First-principles data

[PET-OMat-S (machine-learned potential)] GaAl3As2PSb in Pm, #6: cell volume per atom = 24.5 A^3/atom
[PBEsol] AuZn in Pmma, #51: cell volume per atom = 15.3 A^3/atom; vs expt.: AuZn (Pm-3m): volume = 16.23 Å³/atom (diffraction)
[SG4] NbCu3 in P4/mmm, #123: cell volume per atom = 13.0 A^3/atom
[HSEsol] ScNbO4 in Cmc2_1, #36, +0.8% (001) biaxial strain: cell volume per atom = 12.5 A^3/atom